SrO3 (space group Aea2), at 15 GPa by DFT-r2SCAN => ε∞ (isotropic average) 3.094, isotropically averaged refractive index n(λ → ∞) 1.759
Al6 N1 P5 (space group Pmm2, no. 25) by PET-OMat-S (machine-learned potential) => elastic-constant Debye temperature TD 563.0 K
ordered Mg0.2Cd0.2Zn0.6Te (space group R3m, no. 160) by DFT-PBEsol (remark: doubtful) => ε∞ (isotropic average) 8.230, isotropically averaged refractive index n(λ → ∞) 2.869
In2O3 (space group R3m) by LAK => average volume per atom 13.9 Å³/atom [observed: In2O3 (R-3c): volume 12.61 Å³/atom (diffraction)]
Ca3 Cu2 Mg1 (space group P4/mmm, no. 123) by DFT-HSE06 => average volume per atom 26.3 Å³/atom
Zr2CN (space group I41/amd) by rVV10 => average volume per atom 12.9 Å³/atom
LiCdSBr (space group P3m1) by DFT-HSE06 => calculated minimum direct band gap 2.742 eV
Ag1 Pd5 S1 (space group P4/mmm, no. 123), using the Pd5AgSe cell parameters by r2SCAN+rVV10 => calculated VBM–CBM gap 0.00 eV
Ba1 Ni1 O6 Rh1 Sr1 (space group F-43m, no. 216) by rMGGAC => near-Fermi-level density of states (DOS, window half-width ≈ 0.2 eV) 0.246 states/eV per atom, DOS spin polarization near EF -61.26 %, maximum atom-resolved spin moment 1.726 μB
TaSi (space group P-6m2) by DFT-PBEsol => wavenumber of the lowest-lying optical phonon at the Brillouin zone centre (negative if imaginary) 231.8 1/cm
Rb1 Sc1 Te2 (space group P6_3/mmc, no. 194), using the RbYTe2 cell parameters by DFT-HSE06 => calculated minimum direct band gap 2.400 eV
ordered PbSnSeS0.5Te0.5 (space group Cm, no. 8), +3% equibiaxial strain in (001) by DFT-PBEsol (remark: doubtful: differences from other cells or methods may come from unequal k-meshes, smearings or other settings) => wavenumber of the lowest-lying optical phonon at the Brillouin zone centre (negative if imaginary) -50.87 1/cm
Al4 Ga3 P7 (space group R3m, no. 160) by DFT-r2SCAN => E_f -0.65 eV per atom
Pd3 Si2 (space group R-3m, no. 166), +1.2% equibiaxial strain in (0001) by DFT-PBEsol (remark: doubtful) => strain energy Es 3.165 meV/atom
Al4 Cu1 Pt1 Y2 (space group Amm2, no. 38), using the Sc2PtCuAl4 cell parameters by DFT-r2SCAN => near-Fermi-level density of states (DOS, window half-width ≈ 0.2 eV) 0.245 states/eV per atom
Ag1 Ca1 Cl1 Se1 (space group R-3m, no. 166) by DFT (LDA) (remark: doubtful: it relaxed to a cell whose proportions differ from the given one's by over 8%; without LO-TO splitting) => highest Γ-point phonon frequency 256 1/cm
zinc aluminum selenide (space group P-42m, no. 111), ε_[110] = +0.75%, uniaxial by r2SCAN+rVV10 => calculated minimum direct band gap 2.679 eV [observed: unstrained ZnAl2Se4 (I-4): band gap 3.52 eV (13 K, optical energy gap)]
Cl6 Cs2 Rb1 Rh1 (space group Fm-3m, no. 225), +1.5% shear deformation between [110] and [001] by WC => calculated VBM–CBM gap 1.72 eV
BiOF (space group P3m1) by HSE06+D3 => calculated VBM–CBM gap 2.83 eV [observed: BiOF (P4/nmm): band gap 3.6 eV (approximate value)]
Ca2Zn3Al (space group Cm) by DFT (LDA) => near-Fermi-level density of states (DOS, window half-width ≈ 0.2 eV) 0.479 states/eV per atom
zinc-blende cadmium selenide (space group F-43m, no. 216), +3% equibiaxial strain in (111), other strain components zero by DFT (LDA) => strain energy Es 18.16 meV/atom, average in-plane stress (tensile positive) 3.526 GPa
LiCuAl2O4 (space group R-3m), 2 + 2 superlattice by SOGGA => average volume per atom 9.8 Å³/atom
Al3 Rh1 Ru2 (space group P4/mmm, no. 123) by DFT-r2SCAN => wavenumber of the lowest-lying optical phonon at the Brillouin zone centre (negative if imaginary) 123.6 1/cm
Si5C3Ge2 (space group I-4m2) by DFT-r2SCAN => near-Fermi-level density of states (DOS, window half-width ≈ 0.2 eV) 0.149 states/eV per atom
SnSi7 (space group R3), on the lattice of GeSi7 by DFT-PBEsol => calculated VBM–CBM gap 0.00 eV
Mg2 Nb2 O7 (space group C2/m, no. 12) by DFT-r2SCAN => average volume per atom 13.5 Å³/atom
Ag3 Au1 C4 N4 S4 (space group Pm, no. 6) by DFT-HSE06 (remark: doubtful: the cell and its end members may not have kept one structure) => E_mix (ref. AgCNS and AuCNS, both Pnnm) 3.953 meV/atom
monoclinic Cu2SiS3, +1.5% equibiaxial strain in (001) by DFT-r2SCAN => length of lattice vector a 6.402 angstrom, cell parameter along the b axis 11.27 angstrom, c-axis lattice parameter 6.244 angstrom, ρ 3.914 g/cm^3, average nearest-neighbor distance ⟨dNN⟩ 2.190 angstrom, shortest Si–neighbor distance in the first coordination shell 2.108 angstrom [observed: Cu2SiS3 (Cc): a = 6.332, c = 6.273 Å (single crystal, single-crystal X-ray diffraction, on the paper's own axes); unstrained Cu2SiS3 (low-temperature, Cc): density 3.63 g/cm³]
Al5P3Sb2 (space group I-4m2) by PET-OMAD-S (machine-learned potential) => average volume per atom 23.6 Å³/atom
InGaO2 (space group P3m1) by HSE06+D3(BJ) => calculated minimum direct band gap 1.303 eV
ordered GaP0.25As0.5Sb0.25 (space group I-4, no. 82) by GFN1-xTB (tight binding) => B0 59 GPa
RbNaZn2Sb2 (space group P-3m1) by DFT-PBEsol => E_f -0.32 eV per atom